lonsdaleite-type elemental tin
functional: GFN1-xTB (tight binding)
elastic stiffness constant C44: 17.71 GPa
VRH Poisson's ratio: 0.340
calculated Vickers hardness (empirical relation): 3.117 GPa
speed of sound (longitudinal, polycrystalline): 3.865 km s⁻¹
speed of sound (shear waves, polycrystal): 1.901 km s⁻¹
ΘD (elastic): 195.2 K
experimental value: Sn (I41/amd): Poisson's ratio 0.36, transverse speed of sound 1670 m/s (298 K, rolled); Sn (body-centred tetragonal, I41/amd): Knoop hardness 7 kgf/mm²; Sn (phase not stated): longitudinal speed of sound 3.32 km/s (bulk (plate) velocity); Sn (white, I41/amd): Debye temperature 195 K

palladium
functional: PBEsol
elastic stiffness constant C44: 82.34 GPa
VRH Poisson's ratio: 0.374
speed of sound (longitudinal, polycrystalline): 4.833 km s⁻¹
speed of sound (shear waves, polycrystal): 2.164 km s⁻¹
ΘD (elastic): 296.8 K
experimental value: C44 71.7 GPa (at room temperature, on a single crystal), Poisson's ratio 0.39 (fcc, 298 K, annealed), longitudinal speed of sound 4540 m/s (fcc, 293 K), transverse speed of sound 1900 m/s (fcc), Debye temperature 274 K (bulk value)

Ga4BAs5 (space group No. 160)
functional: GFN1-xTB (tight binding)
elastic stiffness constant C44: 29.51 GPa

AlScCu2O4 (space group No. 164)
functional: SevenNet-0 (machine-learned potential)
elastic stiffness constant C44: 25.12 GPa
VRH Poisson's ratio: 0.340
speed of sound (longitudinal, polycrystalline): 6.620 km s⁻¹
speed of sound (shear waves, polycrystal): 3.257 km s⁻¹
ΘD (elastic): 481.1 K

SnHgAu2 (space group No. 187)
functional: MACE-MPA-0 (machine-learned potential)
elastic stiffness constant C44: 14.81 GPa

Al3NiLa (space group No. 107)
functional: PET-OMat-S (machine-learned potential)
elastic stiffness constant C44: 50.97 GPa
VRH Poisson's ratio: 0.273
speed of sound (longitudinal, polycrystalline): 5.418 km s⁻¹
speed of sound (shear waves, polycrystal): 3.028 km s⁻¹
ΘD (elastic): 374.0 K

HgCd4S4Se (space group I-4m2)
functional: PET-OMAD-S (machine-learned potential)
elastic stiffness constant C44: 22.92 GPa

AlMnLa2O6 (space group No. 123)
functional: PET-OMat-S (machine-learned potential)
elastic stiffness constant C44: 102.1 GPa

platinum monosilicide (space group No. 221), using the CoSi cell parameters
functional: RPBE
elastic stiffness constant C44: 213.8 GPa
VRH Poisson's ratio: 0.447

AlGa2In3Sb6 (space group No. 156), P3m1-type order, 25% pairs of dissimilar atoms
functional: MACE-MPA-0 (machine-learned potential)
elastic stiffness constant C44: 17.70 GPa
highest zone-center phonon frequency of the computed cell: 282.9 cm⁻¹
energy relative to the P3m1 ordering with 0% unlike pairs: -0.871 meV per atom

NiCuAl (space group P3m1)
functional: EAM (force field)
remark: doubtful: it relaxed to a cell whose proportions differ from the given one's by over 8%
elastic stiffness constant C44: 20.82 GPa
VRH Poisson's ratio: 0.336
speed of sound (longitudinal, polycrystalline): 3.979 km s⁻¹
speed of sound (shear waves, polycrystal): 1.978 km s⁻¹
ΘD (elastic): 280.3 K

wolfram
functional: PBEsol
elastic stiffness constant C44: 152.1 GPa
VRH Poisson's ratio: 0.289
speed of sound (longitudinal, polycrystalline): 5.244 km s⁻¹
speed of sound (shear waves, polycrystal): 2.854 km s⁻¹
ΘD (elastic): 378.5 K
experimental value: C44 151 GPa (bcc, single crystal, 298 K), Poisson's ratio 0.28 (bcc), longitudinal speed of sound 5220 m/s (298 K, annealed), transverse speed of sound 2870 m/s (bcc), Debye temperature 315 K (calorimetric, fit at T near theta/2)

ZnHgS2 (space group No. 156)
functional: SevenNet-0 (machine-learned potential)
elastic stiffness constant C44: 14.86 GPa

Ta2V2CN3 (space group P-6m2)
functional: PET-OMAD-S (machine-learned potential)
elastic stiffness constant C44: 207.9 GPa
VRH Poisson's ratio: 0.282
speed of sound (longitudinal, polycrystalline): 6.917 km s⁻¹
speed of sound (shear waves, polycrystal): 3.812 km s⁻¹
ΘD (elastic): 592.5 K

copper
functional: vdW-DF-cx
elastic stiffness constant C44: 104.5 GPa
VRH Poisson's ratio: 0.330
speed of sound (longitudinal, polycrystalline): 5.333 km s⁻¹
speed of sound (shear waves, polycrystal): 2.684 km s⁻¹
ΘD (elastic): 397.1 K
experimental value: C44 75.4 GPa (at room temperature, by averaging published measurements, on single crystals), Poisson's ratio 0.35 (fcc), longitudinal speed of sound 4700 m/s (typical value), transverse speed of sound 2260 m/s (mean value), Debye temperature 343 K (calorimetric, low temperature)

TiVFe2 (space group P4/mmm)
functional: MACE-MPA-0 (machine-learned potential)
elastic stiffness constant C44: 86.93 GPa
VRH Poisson's ratio: 0.282
speed of sound (longitudinal, polycrystalline): 6.161 km s⁻¹
speed of sound (shear waves, polycrystal): 3.396 km s⁻¹
ΘD (elastic): 487.3 K

Cr3Li2SeO8 (space group No. 166)
functional: PET-OMat-S (machine-learned potential)
elastic stiffness constant C44: 67.99 GPa
VRH Poisson's ratio: 0.255
speed of sound (longitudinal, polycrystalline): 7.100 km s⁻¹
speed of sound (shear waves, polycrystal): 4.069 km s⁻¹
ΘD (elastic): 608.5 K

chalcopyrite copper gallium ditelluride (space group No. 122)
functional: PET-MAD-S 1.6 (machine-learned potential)
elastic stiffness constant C44: 33.45 GPa
VRH Poisson's ratio: 0.297
speed of sound (longitudinal, polycrystalline): 3.774 km s⁻¹
speed of sound (shear waves, polycrystal): 2.029 km s⁻¹
ΘD (elastic): 223.6 K
experimental value: longitudinal speed of sound 3.985 km/s (polycrystal, ultrasonic pulse-echo), transverse speed of sound 2.115 km/s (polycrystal, ultrasonic pulse-echo), Debye temperature 183 K (chalcopyrite)

PtRu9 (space group No. 187)
functional: PET-MAD-S 1.6 (machine-learned potential)
elastic stiffness constant C44: 117.8 GPa
VRH Poisson's ratio: 0.275
speed of sound (longitudinal, polycrystalline): 5.818 km s⁻¹
speed of sound (shear waves, polycrystal): 3.242 km s⁻¹
ΘD (elastic): 449.1 K

Ti2SnCN2 (space group P3m1)
functional: MACE-MPA-0 (machine-learned potential)
elastic stiffness constant C44: 47.96 GPa

Fe3Pd (space group P-3m1)
functional: EAM (force field)
elastic stiffness constant C44: 36.31 GPa

Mn3S2Se (space group No. 119)
functional: PET-OMat-S (machine-learned potential)
remark: not the ground state
elastic stiffness constant C44: 26.02 GPa
VRH Poisson's ratio: 0.339
speed of sound (longitudinal, polycrystalline): 4.599 km s⁻¹
speed of sound (shear waves, polycrystal): 2.272 km s⁻¹
ΘD (elastic): 264.5 K

Mn2Co3Fe5 (space group No. 123)
functional: PET-OMat-S (machine-learned potential)
elastic stiffness constant C44: 119.8 GPa
VRH Poisson's ratio: 0.306
speed of sound (longitudinal, polycrystalline): 5.924 km s⁻¹
speed of sound (shear waves, polycrystal): 3.133 km s⁻¹
ΘD (elastic): 463.9 K

Mg3Cd (space group Pm-3m)
functional: PBE+U
elastic stiffness constant C44: 20.04 GPa
VRH Poisson's ratio: 0.327
speed of sound (longitudinal, polycrystalline): 4.140 km s⁻¹
speed of sound (shear waves, polycrystal): 2.100 km s⁻¹
ΘD (elastic): 249.6 K
experimental value: Mg3Cd (P63/mmc): Debye temperature 290 K (calorimetric, low-temperature limit)

Sn2CGe (space group No. 156)
functional: MACE-MPA-0 (machine-learned potential)
elastic stiffness constant C44: 22.97 GPa
VRH Poisson's ratio: 0.337
calculated Vickers hardness (empirical relation): 3.607 GPa
speed of sound (longitudinal, polycrystalline): 4.016 km s⁻¹
speed of sound (shear waves, polycrystal): 1.990 km s⁻¹
ΘD (elastic): 236.7 K

In2Au (space group No. 225)
functional: PBEsol
elastic stiffness constant C44: 25.75 GPa
VRH Poisson's ratio: 0.360
speed of sound (longitudinal, polycrystalline): 3.172 km s⁻¹
speed of sound (shear waves, polycrystal): 1.484 km s⁻¹
ΘD (elastic): 174.6 K
experimental value: Debye temperature 187 K (CaF2 type, calorimetric, extrapolated to 0 K)

indium mononitride
functional: PBEsol
remark: doubtful
elastic stiffness constant C44: 47.02 GPa
VRH Poisson's ratio: 0.327
calculated Vickers hardness (empirical relation): 7.995 GPa
speed of sound (longitudinal, polycrystalline): 5.464 km s⁻¹
speed of sound (shear waves, polycrystal): 2.768 km s⁻¹
ΘD (elastic): 370.7 K
experimental value: Vickers hardness 11.2 GPa, Debye temperature 660 K (298 K); InN (P63mc): C44 55 GPa (film, grazing-incidence inelastic x-ray scattering)

Zn2SSe (space group R3m)
functional: Stillinger-Weber (force field)
elastic stiffness constant C44: 35.41 GPa

Ga2Cd3O6 (space group No. 160)
functional: PBEsol
elastic stiffness constant C44: 16.45 GPa

Co3Ti3Ge2Si (space group No. 174)
functional: PET-OMat-S (machine-learned potential)
elastic stiffness constant C44: 102.1 GPa
VRH Poisson's ratio: 0.294
speed of sound (longitudinal, polycrystalline): 6.390 km s⁻¹
speed of sound (shear waves, polycrystal): 3.454 km s⁻¹
ΘD (elastic): 481.8 K

Ti2CrB2 (space group P4/mbm)
functional: PET-OMat-S (machine-learned potential)
elastic stiffness constant C44: 182.6 GPa
VRH Poisson's ratio: 0.195
speed of sound (longitudinal, polycrystalline): 9.107 km s⁻¹
speed of sound (shear waves, polycrystal): 5.607 km s⁻¹
ΘD (elastic): 835.4 K

Ga2PAs (space group P3m1)
functional: GFN1-xTB (tight binding)
elastic stiffness constant C44: 27.77 GPa
VRH Poisson's ratio: 0.275
calculated Vickers hardness (empirical relation): 5.052 GPa
speed of sound (longitudinal, polycrystalline): 4.953 km s⁻¹
speed of sound (shear waves, polycrystal): 2.759 km s⁻¹
ΘD (elastic): 320.8 K